Calculated properties

MACE-MPA-0 (machine-learned potential) run on AlCo₃Fe₂ (P3̄m1, #164) finished: lowest zone-centre optic mode frequency (negative when imaginary) = 108.7 cm-1
rev-vdW-DF2 run on ordered AlP₀.₂As₀.₆Sb₀.₂ (Imm2, #44), constrained to the Ga₅PAs₃Sb lattice finished: calculated band gap E_g = 1.14 eV
vdW-DF-cx run on Si₂W₃ (P4/mbm, #127) finished: density of states within about 0.2 eV of the Fermi energy = 0.492 states/eV per atom
DFT-LDA run on CaCdHP (P6₃mc, #186), under biaxial strain of -2% in the (0001) plane finished: m_h* (harmonic average over directions) = 0.457 m_0
M11 run on Cd3Be3S2Se4 (P3m1) finished: calculated smallest direct gap = 6.667 eV
r²SCAN run on Cl₂HgKNO₃ (P6₃/mmc, #194) finished: average volume per atom = 19.9 Å3/atom
PET-OMat-S (machine-learned potential) run on ordered TiCoSi₀.₅Ge₀.₅ (Pm, #6), 42% unlike-species pairs, Pm ordering finished: ΔE relative to the Pmc21 ordered structure (25% unlike pairs) = -0.157 meV per atom
HSE run on AgO₆V₂ (P1̄, #2), at a pressure of 6 GPa (remark: doubtful: the run may have ended in a false, metastable or unconverged electronic or spin state) finished: calculated band gap E_g = 0.00 eV
PET-OMat-S (machine-learned potential) run on BaCu₂P₂ (I4/mmm, #139) finished: lowest zone-centre optic mode frequency (negative when imaginary) = 66.56 cm-1
r²SCAN run on Bi₂O₉Si₃ (P6₃/m, #176), under biaxial strain of -0.75% in the (101̄0) plane finished: m_h* (harmonic average over directions) = 1.846 m_0, energy difference ΔE with respect to the unstrained lattice = 0.948 meV per atom, average of the two in-plane principal stresses (tension taken as positive) = -1.129 GPa
PET-OMat-S (machine-learned potential) run on LuS₂Sc (P3̄m1, #164) finished: lowest zone-centre optic mode frequency (negative when imaginary) = 44.36 cm-1
SevenNet-0 (machine-learned potential) run on Cu₂MnPt (P4/mmm, #123), at a pressure of 7.5 GPa finished: average volume per atom = 12.5 Å3/atom
PET-MAD-S 1.6+D3(BJ) (machine-learned potential) run on BaCaHgP₂ (P1, #1), 64% unlike-species pairs, P1 ordering finished: isotropic shear modulus μ (Hill approximation) = 23.58 GPa, VRH-averaged elastic modulus E = 60.30 GPa, max. Γ phonon freq. (computed cell) = 298.2 cm-1, configurational energy (Cmc21 ordering taken as zero) = 78.05 meV per atom, polycrystalline Poisson's ratio ν (Hill average) = 0.279, longitudinal sound speed in the polycrystalline material = 3.739 km/s
GGA-PBEsol run on CuNaPS₄ (I4̄, #82) (remark: doubtful: the smearing may have much effect on the result) finished: calculated band gap E_g = 0.00 eV
DFT-LDA run on ordered Ga₀.₇₅Al₀.₂₅Se₀.₅S₀.₅ (P3m1, #156) finished: average electron effective mass = 0.51 m_0
GGA-PBEsol run on ordered MnHgSe₀.₅Te₁.₅ (Cm, #8) (remark: doubtful: it relaxed to a cell whose proportions differ from the given one's by over 8%) finished: calculated band gap E_g = 0.00 eV
RPA@r2SCAN run on Li3PO4 (P-43m) finished: heat of formation = -2.56 eV/atom [expt.: Li3PO4 (phase not stated): formation enthalpy -2095.8 kJ/mol, or -2.7152 eV/atom (298.15 K)]
r²SCAN run on Ba₂Bi₂Sn (Cmc2₁, #36) finished: average volume per atom = 40.6 Å3/atom
r²SCAN run on Ta5Nb3N6 (C2/m) finished: Debye temperature from elastic wave velocities = 528.3 K
HISS run on GeMoSi₂Ti₄ (Imm2, #44), under biaxial strain of +1.2% in the (001) plane finished: calculated band gap E_g = 0.00 eV
mTASK run on BaBiO₆Pd (P312, #149) finished: density of states within about 0.2 eV of the Fermi energy = 1.014 states/eV per atom
HSE run on CuO₇P₂Zn (C2/c, #15) finished: calculated band gap E_g = 3.59 eV
SCAN run on Mn2Co3Si (P63/mmc) (remark: doubtful: it includes the strain energy of another functional's geometry) finished: heat of formation = -0.27 eV/atom
HSE run on B20 AlPt, under uniaxial strain of +1.5% in the [110] direction, other dimensions fixed finished: density of states within about 0.2 eV of the Fermi energy = 0.159 states/eV per atom, energy difference ΔE with respect to the unstrained lattice = 3.056 meV per atom, axial stress under uniaxial loading (tensile positive) = 4.488 GPa
MACE-MPA-0 (machine-learned potential) run on Al₅FeNi₄ (P4/mmm, #123) finished: average volume per atom = 11.9 Å3/atom
vdW-DF2 run on Pt₇W (Fm3̄m, #225) (remark: doubtful: it includes the strain energy of another functional's geometry) finished: heat of formation = 0.13 eV/atom
PET-MAD-S 1.6 (machine-learned potential) run on In2SnF6 (Fm-3m) finished: isotropic shear modulus μ (Hill approximation) = 7.84 GPa, VRH-averaged elastic modulus E = 21.31 GPa, C11 = 36.20 GPa, C12 = 19.83 GPa, C44 = 7.62 GPa, polycrystalline Poisson's ratio ν (Hill average) = 0.359
GGA-PBEsol run on MoO₈V₂ (Cmm2, #35) finished: average volume per atom = 12.9 Å3/atom [expt.: volume 13.18 Å³/atom (diffraction)]
PET-OMat-S (machine-learned potential) run on AsBGaP (Pmm2, #25) finished: bulk modulus = 98 GPa
HSE run on AlNi₂Ti₃ (P4/mmm, #123) (remark: without LO-TO splitting) finished: highest optical phonon frequency at Γ = 302 cm-1
HSE run on digallium pentatelluride (I4/m, #87), uniaxial strain ∥ [100]: +1% (remark: doubtful) finished: m_h* (harmonic average over directions) = 0.472 m_0
TASK run on F₈InLi₂Ni (Cmmm, #65), at a pressure of 3 GPa finished: largest on-site spin moment = 2.209 μ_B